First-principles data

Within r²SCAN+rVV10, Rb₂NdBiS₄ (space group P2/m, No. 10) (remark: 4f levels left out) is found to have a convex hull distance ΔE_hull of 0.0 meV atom⁻¹ and a ρ_calc of 4.72 g/cm^3.
La₄CO₃ (space group Cmmm, No. 65) was studied in DFT (r2SCAN), where its real part of the dielectric function at 633 nm equals 0.06 and its imaginary relative permittivity (2nk) at 633 nm equals 4.2.
Within DFT (r2SCAN), Ti₃ZnO (space group Cmcm, No. 63) is found to have an absorption cross section per particle volume (C_abs/V) for a small sphere immersed in water, 400 to 700 nm of 15 μm²/μm³ and an absorption cross section per particle volume (C_abs/V) for a small sphere immersed in water, 700 to 1350 nm of 4.9 μm²/μm³.
Within DFT (r2SCAN), Li₆OF₄ (space group Cmcm, No. 63) is found to have an atomic volume of 8 Å³/atom.
La₆Ga₂Bi (space group Immm, No. 71) was studied in DFT (r2SCAN), where its saturation magnetic polarisation J_s equals 0.12 T and its spin polarization P at the Fermi energy equals 34 %.
Y3Pt8Ag (space group R3m) was studied in DFT (r2SCAN), where its stiffness coefficient c11 equals 283 GPa, its stiffness coefficient c12 equals 133 GPa, its stiffness coefficient c13 equals 113 GPa, its stiffness coefficient c33 equals 283 GPa, its stiffness coefficient c44 equals 61.6 GPa and its stiffness coefficient c14 equals -13.9 GPa.
NiAu2GeO4 (space group P2/m) was studied in r²SCAN+U, where its average atomic basin volume of nickel from Bader analysis equals 8.8 Å3, its average atomic basin volume of gold from Bader analysis equals 18.8 Å3, its average atomic basin volume of germanium from Bader analysis equals 6.4 Å3 and its average atomic basin volume of oxygen from Bader analysis equals 10.6 Å3.
Cs₂AgAmI₆ (space group Fm-3m, No. 225) was studied in hybrid DFT (HSE06), where its theoretical band gap E_g equals 1.1 eV.
LiTl₂PuF₆ (space group Pmmn, No. 59) was studied in r²SCAN+U, where its theoretical band gap E_g equals 1.6 eV.
Sn-119 Moessbauer spectrometry of Mg₄Ga₂Sn₃ (space group P-1, No. 2) was studied in DFT (r2SCAN), where its average isomer shift relative to CaSnO₃ or SnO₂ equals 2.25 mm/s.
Within r²SCAN+rVV10 shifted to the HSE06 gap, CsAgUTe₃ (space group Cmcm, No. 63) is found to have a theoretical energy difference ΔE (absorption onset minus band gap) of 0.37 eV, a lowest photon energy with direct absorption coefficient α_dir ≥ 10 μm⁻¹ of 2.01 eV, a direct optical absorption coefficient α at λ = 589 nm of 12 per μm and an ideal solar cell efficiency for a 0.5 μm thick absorber with direct absorption only of 19.2 %.
Cs₂Ag₂TiS₄ (space group P4₂/mcm, No. 132) was studied in r²SCAN+rVV10, where its m_h* (ab plane) equals 0.51 m_e and its c-axis hole mass m_h,c equals 2.9 m_e.
Within DFT (r2SCAN), Mg₄Co (space group Ibam, No. 72) is found to have an average Mg Bader charge of 0.84 e and an average Co Bader charge of -3.37 e.
Within r²SCAN+U shifted to the HSE06 gap, FeSe2O5 (space group C2/c) is found to have a n(589 nm, E ⊥ ab) of 1.88, an index of refraction along b at a wavelength of 589 nm of 2.11 and an a-axis refractive index at 589 nm of 2.17.
Y₆PuO₁₂ (space group R-3, No. 148) was studied in DFT (r2SCAN), where its atomic volume equals 14 Å³/atom.
Within DFT (r2SCAN), Mg₃Au₄Ge (space group R-3m, No. 166) is found to have a N(E_F) including spin-orbit coupling of 0.29 per eV per atom.
As measured, ZnCr2Se4 (Fd-3m) has a density of 5.49 g/cm³ (spinel, pycnometric) and a bulk modulus of 74.2 GPa (powder, 300 K, synchrotron XRD in diamond anvil cell). Within DFT (r2SCAN), spinel ZnCr₂Se₄ is found to have a modulus of rigidity of 37.6 GPa, a Young's modulus (Y) of 97.4 GPa, a Poisson coefficient of 0.29, a ρ_calc of 5.51 g/cm^3, a bulk modulus of elasticity of 78.5 GPa and a universal anisotropy of 0.25.
Mg₂Pt₂Zn₃ (space group C2/m, No. 12) was studied in DFT (r2SCAN), where its theoretical band gap E_g equals 0.0 eV.
La2Pt4AuAl3 (space group P-4m2) was studied in DFT (r2SCAN), where its average atomic basin volume of lanthanum from Bader analysis equals 20.7 Å3, its average atomic basin volume of platinum from Bader analysis equals 27.3 Å3, its average atomic basin volume of gold from Bader analysis equals 22.9 Å3 and its average atomic basin volume of aluminum from Bader analysis equals 7.9 Å3.
Within r²SCAN+rVV10, C10H11NO8Zn (space group P21) is found to have a closest H–O contact distance of 0.97 Å, a closest N–H contact distance of 1.02 Å, a closest H–C contact distance of 1.08 Å, a closest C–O contact distance of 1.23 Å, a first-neighbor distance r(C–C) of 1.39 Å and a closest Zn–O contact distance of 1.99 Å.
Within DFT (r2SCAN), YRh₂Sb₂ (space group P4/nmm, No. 129) is found to have an unscreened plasma frequency of 3.90 eV, a Fermi velocity v_F (rms) of 5.22 ×10⁵ m/s, a figure of merit ρ_0λ of 17.7 ×10⁻¹⁶ Ω m², a minimum plasma frequency of 3.60 eV, a maximum Drude plasma frequency of 4.04 eV and a ρλ along the most favorable axis of 16.3 ×10⁻¹⁶ Ω m².
C₁₆H₁₄OS (space group Pc, No. 7) was studied in r²SCAN+rVV10, where its closest C–H contact distance equals 1.08 Å, its first-neighbor distance r(C–C) equals 1.36 Å, its closest C–O contact distance equals 1.36 Å and its closest C–S contact distance equals 1.73 Å.
SmPdAs (space group P63mc) was studied in DFT (r2SCAN), where its R(450 nm) equals 39 %, its R(550 nm) equals 51 %, its R(633 nm) equals 53 % and its R(650 nm) equals 54 %.
Rb₂Zn₅Sb₄ (space group Cmcm, No. 63) was studied in r²SCAN+rVV10, where its bulk/shear modulus ratio equals 1.69, its longitudinal sound velocity equals 3.55 km s⁻¹, its transverse acoustic velocity equals 2.04 km s⁻¹, its mean sound speed equals 2.27 km s⁻¹, its T_D equals 227 K and its lower limit of lattice thermal conductivity equals 0.48 W/m·K.
P₂Se (space group P2₁/m, No. 11) was studied in r²SCAN+rVV10, where its bulk modulus B_0 equals 32 GPa.
Within r²SCAN+rVV10, Sc₅SiTe₅ (space group C2/m, No. 12) is found to have a 3d-projected local density of states at the Fermi level per eV per scandium atom of 0.50, a 3p-projected local density of states at the Fermi level per eV per silicon atom of 0.061, a 5s-projected local density of states at the Fermi level per eV per tellurium atom of 0.001 and a 5p-projected local density of states at the Fermi level per eV per tellurium atom of 0.041.
Within r²SCAN+rVV10 shifted to the HSE06 gap, K2CeCl6 (space group C2/m) is found to have an index of refraction along b at a wavelength of 589 nm of 1.81, a n(589 nm) at 14° from the a axis of 1.82 and a 589 nm refractive index for polarization 49° off the c-axis of 1.82.
Within r²SCAN shifted to the HSE06 gap + SOC, CsBiBe2Br8 (space group R-3) is found to have a theoretical energy difference ΔE (absorption onset minus band gap) of 0.06 eV, a lowest photon energy with direct absorption coefficient α_dir ≥ 10 μm⁻¹ of 2.77 eV, a direct optical absorption coefficient α at λ = 589 nm of 0.00 per μm and an ideal solar cell efficiency for a 0.5 μm thick absorber with direct absorption only of 10.3 %.
SrMg2InSi (space group I4mm) was studied in DFT (r2SCAN), where its 4d-projected local density of states at the Fermi level per eV per strontium atom equals 0.27, its 5s-projected local density of states at the Fermi level per eV per indium atom equals 0.024, its 5p-projected local density of states at the Fermi level per eV per indium atom equals 0.54 and its 3p-projected local density of states at the Fermi level per eV per silicon atom equals 0.14.
CaPbF6 (space group Fm-3m) was studied in DFT (r2SCAN), where its band-gap shift per unit pressure equals 98.1 meV/GPa, its theoretical band gap volume deformation potential equals -5.58 eV, its theoretical logarithmic volume derivative of the minimum direct bandgap equals -5.58 eV and its bulk modulus of elasticity equals 56.9 GPa.
BaPd₂Bi (space group Pmmn, No. 59) was studied in r²SCAN+rVV10, where its unscreened Drude plasma frequency ħω_p equals 3.51 eV, its minimum Drude plasma frequency over polarization directions equals 1.71 eV, its lowest plasmon frequency equals 10.40 eV, its solar absorptance of an opaque sample equals 54 %, its luminous transmittance T_lum for a 10 nm thin film equals 36 % and its width of the hyperbolic region equals 0.19 eV.
V₆SiSb (space group Pm-3, No. 200) was studied in DFT (r2SCAN), where its first-neighbor distance r(V–V) equals 2.27 Å, its closest V–Si contact distance equals 2.65 Å and its closest V–Sb contact distance equals 2.71 Å.